formula; symmetry; system; lab value; functional; remark; result
HgBiO2; P63/mmc; -; -; PBE; -; "cell length a 3.665 angstrom; c-axis lattice parameter 13.93 angstrom; ρ 9.050 g/cc; average nearest-neighbour interatomic distance 2.322 angstrom; min. O–1NN distance 2.286 angstrom; longest O–X distance (X = first-shell neighbor) 2.430 angstrom"
Sc4GaN5; I4/mmm, no. 139; -; -; SevenNet-l3i5 (machine-learned potential); -; lowest zone-centre optic mode frequency (negative when imaginary) -74.11 1/cm
wurtzite GaAs; -; -; -; PBE; -; lowest zone-centre optic mode frequency (negative when imaginary) 56.14 1/cm
La2CdSnO6; P21/c; +3.6% shear strain between [100] and [010]; -; LDA; -; computed band gap 1.14 eV
HgZnSeTe; R3m, no. 160; -2% biaxial strain in the (10-10) plane; -; r²SCAN; -; volume per atom 28.4 Å³/atom
TlAl; Cmmm, no. 65; -; -; PET-OMAD-S (machine-learned potential); -; heat of formation 0.30 eV atom⁻¹
BiSbTe3; -; sheet, +1.6% biaxial strain in its plane; -; PBEsol+D3(BJ); -; VBM depth below vacuum 5.08 eV
alpha-Ti; P63/mmc, no. 194; -; -; r²SCAN; -; lowest zone-centre optic mode frequency (negative when imaginary) 147.8 1/cm
HfWN2; P-6, no. 174; +1.5% biaxial strain in the (0001) plane; -; r²SCAN; -; volume per atom 11.8 Å³/atom
2H-CuGaO2; P63/mmc; +2% biaxial strain in the (0001) plane; unstrained CuGaO2 (rhombohedral delafossite, R-3m): highest zone-centre phonon = 729 cm⁻¹ (Raman spectroscopy); PBEsol+D4; without LO-TO splitting; maximum zone-center phonon frequency (no LO-TO splitting) 755 1/cm
fcc Au; -; -; C44 = 42.4 GPa (cubic, 298 K), Poisson's ratio = 0.42 (fcc), longitudinal speed of sound = 3280 m/s, transverse speed of sound = 1200 m/s (293 K, hard drawn), Debye temperature = 164 K (calorimetric); LDA; -; "elastic stiffness c44 37.77 GPa; Poisson's ratio (Hill) 0.438; vL (polycrystal) 3.416 km s⁻¹; speed of sound (shear waves, polycrystal) 1.135 km s⁻¹; Debye temperature from elastic constants 150.5 K"
Sn2Si5Ge; P3m1, no. 156; -; -; r²SCAN; doubtful: the gap is so narrow that the bands may be crossed or inverted; computed band gap 0.05 eV
Sc2InAlO6; R3; -; -; r²SCAN; -; bulk modulus K 197 GPa
SnCuO2; P4mm, no. 99; -; -; PBE+D3(BJ); -; "elastic stiffness c13 26.70 GPa; elastic stiffness c33 14.04 GPa; elastic stiffness c44 4.27 GPa; Poisson's ratio (Hill) 0.313"
Ge4S2SeTe; Pm, no. 6; -; -; PET-OMat-S (machine-learned potential); doubtful: it includes the strain energy of another functional's geometry; heat of formation -0.18 eV atom⁻¹
NbP; I41md, no. 109; -; highest zone-centre phonon = 391 cm⁻¹ (single crystal, Raman at room temperature); PET-MAD-S 1.6 (machine-learned potential); without LO-TO splitting; maximum zone-center phonon frequency (no LO-TO splitting) 359 1/cm
alpha-SnS; Pnma; +2.4% biaxial strain in the (100) plane, other dimensions held; unstrained SnS (orthorhombic, Pnma): smallest direct gap = 1.3 eV (bulk); LDA; -; computed Eg^dir 0.838 eV
LiHg5O3F5; R3m, no. 160; on the lattice of LiCd5O3F5; -; PBEsol; -; "average nearest-neighbour interatomic distance 2.100 angstrom; first-shell ⟨d⟩ at the Hg site 2.328 angstrom"
Ge2In2S5; -; sheet; -; HSE06; -; VBM depth below vacuum 6.18 eV
W3Re; Immm, no. 71; +4.5% uniaxial strain along [001], other dimensions held; -; PBEsol; without LO-TO splitting; maximum zone-center phonon frequency (no LO-TO splitting) 184 1/cm
PdPtNi6; Pmm2, no. 25; spins ferromagnetic; -; r²SCAN; -; "density of electronic states g(E) within roughly 0.2 eV on either side of the Fermi level 1.353 states/eV per atom; spin polarisation near the Fermi level -79.25 %; largest on-site spin moment 0.890 Bohr magnetons"
Ta5MoC6; C2/m; at 10 GPa; -; PBE; -; density of electronic states g(E) within roughly 0.4 eV on either side of the Fermi level 0.334 states/eV per atom
FeCoO4; -; sheet; -; rSCAN; -; "density of electronic states g(E) within roughly 0.2 eV on either side of the Fermi level 0.292 states/eV per atom; spin polarisation near the Fermi level -99.06 %; largest on-site spin moment 2.361 Bohr magnetons"
Mn2SeTe; P-6m2; -3.6% uniaxial strain along [0001]; -; PBEsol; -; "cell length a 3.850 angstrom; c-axis lattice parameter 5.993 angstrom; ρ 6.832 g/cc; average nearest-neighbour interatomic distance 2.650 angstrom; min. Mn–1NN distance 2.619 angstrom; longest Mn–X distance (X = first-shell neighbor) 2.770 angstrom"